At the HSE06 level, NaBNH5 [Pbca] shows a calculated minimum direct energy gap of 5.76 eV. At the r²SCAN level, Gd4GaTe3 [P2/c] shows an average volume per atom of 30 A^3/atom. At the r²SCAN level, ferric oxide [Cmcm] shows an average volume per atom of 14 A^3/atom. In experiments on Fe2O3 (R-3c), the volume is 10.06 Å³/atom (diffraction). At the r²SCAN level, the Tm2Ni3Si5 (121) surface [Ibam] (nonmagnetic calculation) shows a specific surface energy of 1.6 J m-2. According to r2SCANh, In2Ga13SbO24 [P1] has a calculated electronic band gap of 2.2 eV. According to r²SCAN, TaRu3 [P-6m2] has a bulk modulus B0 of 284 GPa. According to r2SCAN+U, MnFeVSb2(PO4)6 [R3] has a largest atom-resolved magnetic moment of 4.37 Bohr magnetons. According to derived from HSE06, and from the study of a defect (r2SCAN, against HSE06's band edges), an interstitial H atom (H_i) in Ca2Sc2O5 [Cmcm] has a defect formation energy of hydrogen in the +1 charge state at the hydrogen donor transition level of 1.93 eV. According to HSE06, HgZn2S3 [Fdd2] has an average volume per atom of 22 A^3/atom. At the r2SCAN+rVV10 level, KBaFeS4 [Pnma] shows a largest atom-resolved magnetic moment of 2.55 Bohr magnetons, a magnetic polarization J of 0.20 T, a spin polarization ratio at the Fermi energy (absolute value) of 100 % and a FM stabilisation energy against the most favourable competing order of 25 meV per magnetic atom. At the an optimally tuned hybrid (PBE-based, with a spin-orbit correction) level, β-NaFeO2-type lithium gallium selenide shows a calculated optimally tuned hybrid-functional separation between the lowest direct gap and the fundamental gap of 0.00 eV. According to r²SCAN, Sr3Pt2Cu [Pnma] has a theoretical density of 7.41 g/cm³, an energy relative to competing phases of 15 meV atom⁻¹, a cohesive energy per atom of 4.09 eV per atom and a DOS at EF of 0.44 per eV per atom. According to the study of a defect (r2SCAN+rVV10, along one configuration coordinate), P on S's site in wurtzite ZnS [P63mc] has a width of the acceptor-related luminescence band at room temperature of 0.33 eV and a HR factor of the defect of 10.1. According to r2SCAN+rVV10, Cs2Ta2Te3Se3 [C2] has an average volume per atom of 33 A^3/atom. At the r²SCAN level, Ba2SrCaU4Pt8 [Cmm2] shows an average volume per atom of 25 A^3/atom. According to r2SCAN+rVV10, CaYGaGeTe2 [R-3m] has a net magnetization of 0.0 μB per atom. According to r²SCAN, the (213) surface of PtAg3 [I4/mmm] has a specific surface energy of 1.2 J m-2. According to r²SCAN, the (101) surface of tetragonal CsN3 [I4/mcm] has a specific surface energy of 0.2 J m-2. According to HSE06, YWSbO6 [P2_12_12_1] has an average volume per atom of 14 A^3/atom. At the r2SCAN+U level, VSbO5 [Pnma] shows a G of 43 GPa and a Young's modulus of elasticity of 106 GPa. At the r²SCAN level, Ag2BiO4 [P2/m] shows a net magnetization of 0.0 μB per atom. According to G0W0@r2SCAN (with r2SCAN's spin-orbit coupling added), BaBeH4 [Pnma] has a calculated minimum direct band gap (G0W0+SOC) of 5.99 eV and a lowest direct bandgap relative to the fundamental bandgap (one-shot GW with spin-orbit interaction) of 0.06 eV. At the r²SCAN level, CoRhPt [P3m1] (remark: the magnetic order is undecided) shows a net magnetization of 0.0 μB per atom. At the r2SCAN+rVV10 level, AlB2-type YB2 [P6/mmm] shows an average volume per atom of 12 A^3/atom. Experiment gives it a volume of 11.98 Å³/atom (diffraction). According to r²SCAN, Mo2SiTeSe3S2 [P2_1/c] has a net magnetization of 0.0 μB per atom. At the r²SCAN level, the alpha-molybdenum disilicide (110) surface [I4/mmm] (slab: large) shows an energy of adsorption of H2O (r²SCAN meta-GGA) of -0.66 eV, an energy of adsorption of NH3 (r²SCAN meta-GGA) of -1.06 eV and a ΔEad(H2O) − ΔEad(NH3) from DFT with r²SCAN of 0.40 eV. At the r2SCAN+rVV10 level, (H3O)3(N2O5)(NO3)3 [P1] shows a formation enthalpy of -0.6 eV per atom. According to PBEsol, Ta2O5 [C2/m] has an average volume per atom of 18 A^3/atom. In the lab, Ta2O5 (Pmmm) shows a volume of 12.73 Å³/atom (diffraction). According to r²SCAN, the (001) surface of HfZr2V2MnGe3 [Pmmn] has a workfunction of 3.0 eV. At the r²SCAN level, LiMgSn2Ta3WO16 [Cmm2] shows an average volume per atom of 12 A^3/atom. At the HSEsol level, strontium peroxide [C2/c] shows an average volume per atom of 14 A^3/atom. When SrO2 (I4/mmm) is measured, the volume is 13.76 Å³/atom (diffraction). At the r2SCAN+rVV10 level, β-sodium borohydride [P4_2/nmc] shows a bulk modulus B0 of 24 GPa. As measured, it has a bulk modulus of 22.2 GPa (tetragonal).